| compound | space group | case | expt. | functional | remark | result |
|---|---|---|---|---|---|---|
| rhombohedral ordered ZnS₀.₃₇₅Se₀.₆₂₅ | R3m | P replacing S (PS) (site 2 of 3), 1 in 9 | - | r²SCAN | - | unit-cell edge length a 3.936 Å; c-axis length 77.02 Å; mean distance between the dopant and its 4 nearest neighbours 2.321 Å; volume change per atom 0.071 % |
| delta-Al₃Ni₂ | P3̄m1 | Co replacing Ni (CoNi), 1 in 18 | - | r²SCAN | - | unit-cell edge length a 4.003 Å; c-axis length 4.867 Å; mean distance between the dopant and its 11 nearest neighbours 2.512 Å; volume change per atom -0.085 % |
| MnNi3Ga2 | P-3m1 | - | - | r²SCAN | - | unit-cell edge length a 4.069 Å; c-axis length 5.028 Å; calculated density 8.533 g/cm^3; avg. NN distance rNN 2.455 Å; shortest interatomic distance 2.425 Å |
| orthorhombic NbW₂ReSe₈ | Imm2 | - | - | r²SCAN+D3(BJ) | - | unit-cell edge length a 3.311 Å; b-axis length 26.14 Å; c-axis length 5.734 Å |
| anti-Th3P4-type Y₄Sb₃ | - | In replacing Sb (InSb), 1 in 12 | - | r²SCAN | - | unit-cell edge length a 9.216 Å; mean distance between the dopant and its 8 nearest neighbours 3.193 Å; volume change per atom 0.415 % |
| HfPd2O6 | P-31m | - | - | HSE | - | unit-cell edge length a 5.048 Å; c-axis length 4.482 Å; calculated density 8.180 g/cm^3; avg. NN distance rNN 1.986 Å; mean bond length at the Hf site for 6-fold coordination 2.089 Å |
| monoclinic Sr₂VPO₇ | Cm | - | - | r²SCAN | - | unit-cell edge length a 7.415 Å; b-axis length 9.677 Å; c-axis length 4.862 Å |
| rhombohedral Fe₅Al₂ | R3̄m | - | - | GGA-PBEsol | - | unit-cell edge length a 4.017 Å; c-axis length 17.37 Å; calculated density 6.835 g/cm^3; avg. NN distance rNN 2.407 Å; shortest interatomic distance 2.388 Å |
| triclinic RbSbF₃Br | P1̄ | - | - | HSE | - | unit-cell edge length a 4.591 Å; b-axis length 7.843 Å; c-axis length 9.029 Å |
| magnesiocoulsonite (MgV₂O₄) | - | - | a = 8.423 Å (spinel) | r²SCAN | not the ground state | unit-cell edge length a 8.397 Å |
| tetragonal Ga₂Al₂AsSb₃ | P4̄m2 | - | - | r²SCAN | - | unit-cell edge length a 4.276 Å; c-axis length 12.07 Å |
| monoclinic Li₆S₂Se | C2/m | O replacing S (OS), 1 in 8 | - | GGA-PBEsol | - | unit-cell edge length a 5.665 Å; b-axis length 5.666 Å; c-axis length 8.985 Å; mean distance between the dopant and its 8 nearest neighbours 2.237 Å; volume change per atom -4.108 % |
| cubic Sr₂Ir₂O₇ | Fd3̄m | - | - | r²SCAN | - | unit-cell edge length a 10.43 Å |
| chalcopyrite CuGaTe₂ | - | Cr replacing Ga (CrGa), 1 in 10 | - | r²SCAN | - | unit-cell edge length a 6.025 Å; c-axis length 12.05 Å; mean distance between the dopant and its 4 nearest neighbours 2.666 Å; volume change per atom 0.082 % |
| tetragonal Sr₂FeReO₆ | - | - | a = 5.561, c = 7.902 Å (powder, X-ray diffraction) | r²SCAN | doubtful | unit-cell edge length a 5.548 Å; c-axis length 7.931 Å |
| YPt5Pd2 | Pbam | Zn substituting for Pd, 1 in 8 | - | r²SCAN | - | unit-cell edge length a 5.650 Å; b-axis length 11.51 Å; c-axis length 3.987 Å; mean distance between the dopant and its 12 nearest neighbours 2.839 Å; volume change per atom -0.041 % |
| hexagonal Rh₆BSn₄ | P6₃/mmc | - | a = 5.6, c = 13.675 Å (diffraction) | r²SCAN | - | unit-cell edge length a 5.616 Å; c-axis length 13.74 Å |
| Mg4AlSn | P4/mmm | - | - | r²SCAN | - | unit-cell edge length a 4.712 Å; c-axis length 6.735 Å |
| tetragonal Mg₂Y | I4₁/amd | Lu replacing Y (LuY), 1 in 8 | - | r²SCAN | - | unit-cell edge length a 4.773 Å; c-axis length 27.47 Å; mean distance between the dopant and its 12 nearest neighbours 3.323 Å; volume change per atom -0.680 % |
| langasite-type Ba₃Ga₃Si₂NbO₁₄ | - | Ge replacing Si (GeSi), 1 in 4 | - | r²SCAN | - | unit-cell edge length a 8.567 Å; c-axis length 5.205 Å; mean distance between the dopant and its 4 nearest neighbours 1.753 Å; volume change per atom 0.797 % |
| Pd₂Te₂SeS | - | B replacing Se (BSe) in a sheet, 1 in 4 | - | r²SCAN+D3(BJ) | - | unit-cell edge length a 3.771 Å; separation of the outermost nuclei along the surface normal 7.964 Å; mean distance between the dopant and its 3 nearest neighbours 2.121 Å; change in the in-plane area per atom -2.607 % |
| FrNa2AsS4 | I-42m | - | - | HSE | - | unit-cell edge length a 7.237 Å; c-axis length 8.997 Å; calculated density 3.328 g/cm^3; avg. NN distance rNN 2.516 Å; shortest interatomic distance 2.170 Å |
| tetragonal MgHfNi₂Bi₂ | I4̄2d | - | - | GGA-PBEsol | - | unit-cell edge length a 6.168 Å; c-axis length 12.36 Å; calculated density 10.43 g/cm^3; avg. NN distance rNN 2.647 Å; shortest interatomic distance 2.615 Å |
| hexagonal Mo₃VSe₈ | P6̄m2 | Cr replacing Mo (Cr_Mo) (site 2 of 2), 1 in 9 | - | r²SCAN+rVV10 | doubtful | unit-cell edge length a 3.316 Å; c-axis length 25.96 Å; mean distance between the dopant and its 6 nearest neighbours 2.466 Å; volume change per atom -0.302 % |
| HfZrMoRh | F-43m | Fe substituting for Rh, 1 in 8 | - | r²SCAN | - | unit-cell edge length a 6.565 Å; mean distance between the dopant and its 8 nearest neighbours 2.870 Å; volume change per atom 0.325 % |
| monoclinic HfZr₃NbN₅ | Cm | C replacing N (CN) (site 5 of 5), 1 in 15 | - | r²SCAN | - | unit-cell edge length a 5.578 Å; b-axis length 3.219 Å; c-axis length 13.22 Å; mean distance between the dopant and its 6 nearest neighbours 2.209 Å; volume change per atom 0.572 % |
| orthorhombic TaTi₃C₄ | Cmmm | - | - | GGA-PBEsol | - | unit-cell edge length a 6.125 Å; b-axis length 8.665 Å; c-axis length 3.068 Å |
| ScNb2Al | P4/mmm | Mg substituting for Sc, 1 in 8 | - | r²SCAN | - | unit-cell edge length a 4.010 Å; c-axis length 4.559 Å; mean distance between the dopant and its 12 nearest neighbours 2.954 Å; volume change per atom -0.405 % |
| La5AuSn2 | Pbam | Sb substituting for Sn, 1 in 8 | - | r²SCAN | - | unit-cell edge length a 8.385 Å; b-axis length 12.99 Å; c-axis length 4.870 Å; mean distance between the dopant and its 9 nearest neighbours 3.462 Å; volume change per atom -0.180 % |
| tetragonal YNb₂Al₄ | I4/mmm | Ta replacing Nb (TaNb), 1 in 8 | - | r²SCAN | - | unit-cell edge length a 6.887 Å; c-axis length 5.463 Å; mean distance between the dopant and its 10 nearest neighbours 2.818 Å; volume change per atom -0.120 % |
| kotulskite (PdTe) | - | Si replacing Pd (SiPd), 1 in 16 | - | r²SCAN | - | unit-cell edge length a 4.201 Å; c-axis length 5.724 Å; mean distance between the dopant and its 8 nearest neighbours 2.843 Å; volume change per atom 0.632 % |
| rhombohedral Sc₂PbHfO₆ | R3 | Mn replacing Sc (MnSc) (site 2 of 2), 1 in 8 | - | r²SCAN | - | unit-cell edge length a 5.525 Å; c-axis length 14.64 Å; mean distance between the dopant and its 6 nearest neighbours 2.072 Å; volume change per atom -0.937 % |